Calculated properties

Mo3Ge4Si2 (space group I4/mmm)
functional: DFT (r2SCAN)
energy of formation: -0.2 eV per atom

O5SeY2 (001) surface (space group P21/m, monoclinic)
functional: r2SCAN+rVV10
semilocal ionisation energy: 6.36 eV
semilocal electron affinity: 1.84 eV

AgPdY2 (space group Fm-3m, cubic)
functional: DFT (r2SCAN)
calculated band gap: 0.0 eV

BrMoSe (space group F-43m, cubic)
functional: r2SCAN+rVV10
energy of formation: -0.8 eV per atom

NbC on 2.4 nm HfO2 and 0.4 nm SiO2, cap plane with 1 Al and 2 Zr, oxygen plane with 3 vacant, contact plane with 4 vacant, second plane with 2 N
functional: DFT-PBE
work of separation: 7.88 J/m²

N2S2Tb2Ti (space group Cmce, orthorhombic)
functional: DFT (r2SCAN)
density: 6.75 g/cm³
energy above competing phases: 13 meV/atom

AlN/GaN heterojunction at −2.4% strain with TiN as the gate, a 7 ML barrier and In in atomic plane 3 of the channel
functional: PBE
remark: planes in order from the GaN
sheet density: 15.1 10¹²/cm²
mean barrier height: 1.95 eV
least buckling of a nitride plane: 0.61 Å
depth of the electron gas: 6.00 Å
subband splitting: 1.15 eV

Ba3Br2Ga2O5 (space group I4/mmm, tetragonal)
functional: G0W0@r2SCAN
calculated band gap by G0W0: 2.91 eV

BaSnN2 (space group I-42d)
functional: hybrid DFT (HSE06)
calculated least direct gap: 2.51 eV

As5GeReW3 (space group Cm, monoclinic)
functional: DFT-PBEsol
energy of formation: -0.1 eV per atom

IrPRh (space group F-43m, cubic)
functional: DFT (r2SCAN)
net moment: 0.0 μB per atom

CaI3Tl (130) surface (space group Cmcm, orthorhombic)
functional: r2SCAN+rVV10
remark: perhaps lowered by a distortion
surface energy: 0.0 J/m²

As2Nb2RhTc (10-1) surface (space group P21/m, monoclinic)
functional: PET-MAD
transition-state energy for splitting N2 by a learned potential, which relaxed the structures: 0.58 eV
adsorption energy of whole N2 by a learned potential, which relaxed the structures: -0.95 eV
energy of N2's fragments side by side by a learned potential, which relaxed the structures: -0.87 eV

YCuSe2 (space group C2/m)
functional: hybrid DFT (HSE06)
calculated band gap: 2.0 eV

BiLiO2 (space group P-3m1, trigonal)
functional: r2SCAN+rVV10
density: 7.48 g/cm³
energy above competing phases: 280 meV/atom
cohesive energy: 3.83 eV/atom

PPd8 (space group I4/mmm, tetragonal)
functional: DFT (r2SCAN)
density: 11.13 g/cm³
cohesive energy: 4.10 eV/atom
states at Fermi level: 1.184 per eV per atom

F32MoSn7 (space group P4/mmm, tetragonal)
functional: optB86b-vdW
energy of formation: -2.5 eV per atom

monoclinic Cu2SiS3 (space group Cc)
functional: hybrid DFT (HSE06)
calculated least direct gap: 2.51 eV
experiment: band gap 2.56 eV (powder)

CeP2O7 (space group Pa-3)
functional: DFT (r2SCAN)
net moment: 0.0 μB per atom

NdTmSiO5 (space group P21/c)
functional: DFT (r2SCAN)
energy of formation: -3.6 eV per atom

boron nitride (space group P63/mmc, hexagonal)
functional: HSE06+D3
energy of formation: -1.3 eV per atom
experiment: formation enthalpy -60.2 kcal/mol (hexagonal, 298 K, fluorine combustion calorimetry)

Ge2Ru5TiV2 (space group I4/mmm, tetragonal)
functional: DFT (r2SCAN)
energy of formation: -0.5 eV per atom

SnS–SnSe alloy (10% SnSe) with lithium and germanium doping levels of 10^18.55 and 10^20.7 cm⁻³, respectively, grown at 400 °C (anion share 1, hydrogen pressure 10^−1.5 bar) and post-annealed at 400 °C
functional: r2SCAN
remark: hydrogen from H2 or its compound with the anion, whichever gives it the lower chemical potential; in holes, at the solubility limit
log10 of the doping limit per cm³: 20.06

CsO3Sb (space group P-31c, trigonal)
functional: hybrid DFT (HSE06)
calculated least direct gap: 4.25 eV

rock salt thorium mononitride (311) surface
functional: r2SCAN+rVV10
surface energy: 1.8 J/m²

Cu16HHf8Si16 (space group Cm, monoclinic), spin-restricted
functional: DFT (r2SCAN)
energy of formation: -0.3 eV per atom

Li3Mg2TaO6 (space group C2/m)
functional: DFT (r2SCAN)
volume: 9 Å³ per atom

copper monoselenide (space group P4/nmm, tetragonal)
functional: DFT (r2SCAN)
density: 6.04 g/cm³
cohesive energy: 3.34 eV/atom
states at Fermi level: 0.712 per eV per atom
experiment: CuSe (P63/mmc): density 6 g/cm³, cohesive energy 603 kJ/mol, or 3.12 eV per atom (heats of formation)

KPt4Rb (111) surface (space group F-43m, cubic)
functional: r2SCAN+rVV10
surface energy: 1.0 J/m²

LaF3 (space group P63/mmc), (10-11) surface
functional: DFT (r2SCAN)
surface energy: 0.7 J/m²

CdTe: CdTe with 1 In and 1 P added, and 1 Cd and 2 Te removed, in charge state −2, structure f7cbbd
functional: PBEsol
energy from the start: 0.12 eV

Al4S3Te3 (space group Cm, monoclinic)
functional: r2SCAN+rVV10
net moment: 0.0 μB per atom